compound  space group  system  theory  remark  result  experiment
Ca2SnO4(111) slab  #55  -  band alignment in G0W0 (on r2SCAN's bands)  -  G₀W₀ ionisation potential (IP) 6.92 eV; G0W0 electron affinity of the most stable surface 1.70 eV  -
normal spinel MgAl2O4(100) slab  -  against: GaN  G₀W₀@r2SCAN, with the vacuum from r2SCAN  -  G₀W₀ ionisation potential (IP) 8.68 eV; G0W0 electron affinity -0.06 eV  -
BaLa2ZnO5(112) slab  #140  -  G₀W₀@r2SCAN, with the vacuum from r2SCAN  -  G₀W₀ ionisation potential (IP) 5.92 eV; G0W0 electron affinity 0.56 eV  -
ZnTe(110) slab  -  -  G₀W₀@r2SCAN, with the vacuum from r2SCAN  -  G₀W₀ ionisation potential (IP) 6.19 eV; G0W0 electron affinity 3.62 eV  ionisation energy = 5.75 eV ((110) face); ZnTe (cubic, F-43m): electron affinity = 3.5 eV
NdZnSbO(102) slab  #129  -  band alignment in G0W0 (on r2SCAN's bands)  4f levels left out  G₀W₀ ionisation potential (IP) 4.38 eV; G0W0 electron affinity of the most stable surface 3.46 eV  -
Aurivillius-phase SrBi2Ta2O9(100) slab  #36  -  band alignment in G0W0 (on r2SCAN's bands)  -  G₀W₀ ionisation potential (IP) 8.88 eV; G0W0 electron affinity of the most stable surface 4.72 eV  SrBi2Ta2O9 (Cmc21): electron affinity = 3.4 eV (film, XPS)
MgB4  Pnma  (210) surface  band alignment in G0W0 (on r2SCAN's bands)  about 1.6 eV less on a face of like energy  G₀W₀ ionisation potential (IP) 4.31 eV; G0W0 electron affinity 3.52 eV  -
MgZn4O5(310) slab  #87  -  band alignment in G0W0 (on r2SCAN's bands)  -  G₀W₀ ionisation potential (IP) 6.40 eV; G0W0 electron affinity of the most stable surface 2.85 eV  Zn0.8Mg0.2O (P63mc): electron affinity = 3.7 eV (film, UPS and UV-vis Tauc gap)
Zn3BeS4(110) slab  #121  -  band alignment in G0W0 (on r2SCAN's bands)  -  G₀W₀ ionisation potential (IP) 7.50 eV  -
Pb2BrClF2(110) slab  #129  -  band alignment in G0W0 (on r2SCAN's bands)  -  G₀W₀ ionisation potential (IP) 7.84 eV; G0W0 electron affinity 3.16 eV  -
MgCd3Se4(110) slab  #215  -  band alignment in G0W0 (on r2SCAN's bands)  -  G₀W₀ ionisation potential (IP) 7.11 eV  -
Cs3ScV2O8(0001) slab  #164  atoms: as cut  band alignment in G0W0 (on r2SCAN's bands)  -  G₀W₀ ionisation potential (IP) 5.83 eV; G0W0 electron affinity 0.30 eV  -
AsSe2S(011) slab  #1  -  G₀W₀@r2SCAN, with the vacuum from r2SCAN  -  G₀W₀ ionisation potential (IP) 6.60 eV; G0W0 electron affinity 4.22 eV  -
As2Te2Se  R-3m  (0001) surface  band alignment in G0W0 (on r2SCAN's bands)  -  G₀W₀ ionisation potential (IP) 5.25 eV; G0W0 electron affinity 4.54 eV  -
RbAlF4(110) slab  #127  -  band alignment in G0W0 (on r2SCAN's bands)  -  G₀W₀ ionisation potential (IP) 10.78 eV; G0W0 electron affinity -1.64 eV  -
AsSe2(001) slab  #5  -  band alignment in G0W0 (on r2SCAN's bands)  -  G₀W₀ ionisation potential (IP) 5.51 eV; G0W0 electron affinity of the most stable surface 4.36 eV  -
Ba2In2O5  Ima2  (110) surface  band alignment in G0W0 (on r2SCAN's bands)  about 1.6 eV more on a face of like energy  G₀W₀ ionisation potential (IP) 4.90 eV; G0W0 electron affinity of the most stable surface 2.31 eV  -
SrZn2P2(10-11) slab  #164  -  band alignment in G0W0 (on r2SCAN's bands)  -  G₀W₀ ionisation potential (IP) 4.28 eV; G0W0 electron affinity 2.63 eV  SrZn2P2 (P-3m1): ionisation energy = 5 eV (powder, photoelectron yield spectroscopy)
scheelite-type ZrGeO4(101) slab  -  -  G₀W₀@r2SCAN, with the vacuum from r2SCAN  about 1.4 eV more on a face of like energy  G₀W₀ ionisation potential (IP) 8.00 eV; G0W0 electron affinity 1.66 eV  -
Y3GaO6(110) slab  #36  -  band alignment in G0W0 (on r2SCAN's bands)  -  G₀W₀ ionisation potential (IP) 6.89 eV; G0W0 electron affinity 0.86 eV  -
BeAl2SiN4(110) slab  #121  -  band alignment in G0W0 (on r2SCAN's bands)  from the mean of two faces 1.2 eV apart  G₀W₀ ionisation potential (IP) 7.99 eV; G0W0 electron affinity of the most stable surface 2.48 eV  -
Ruddlesden–Popper Sr3Ti2O7(001) slab  #139  -  band alignment in G0W0 (on r2SCAN's bands)  -  G₀W₀ ionisation potential (IP) 4.96 eV  -
PbMgF6  R-3  (01-12) surface  band alignment in G0W0 (on r2SCAN's bands)  -  G₀W₀ ionisation potential (IP) 13.42 eV; G0W0 electron affinity 6.02 eV  -
La3NbO4Br6  P63/m  (10-10) surface  band alignment in G0W0 (on r2SCAN's bands)  -  G₀W₀ ionisation potential (IP) 9.27 eV; G0W0 electron affinity of the most stable surface 4.80 eV  -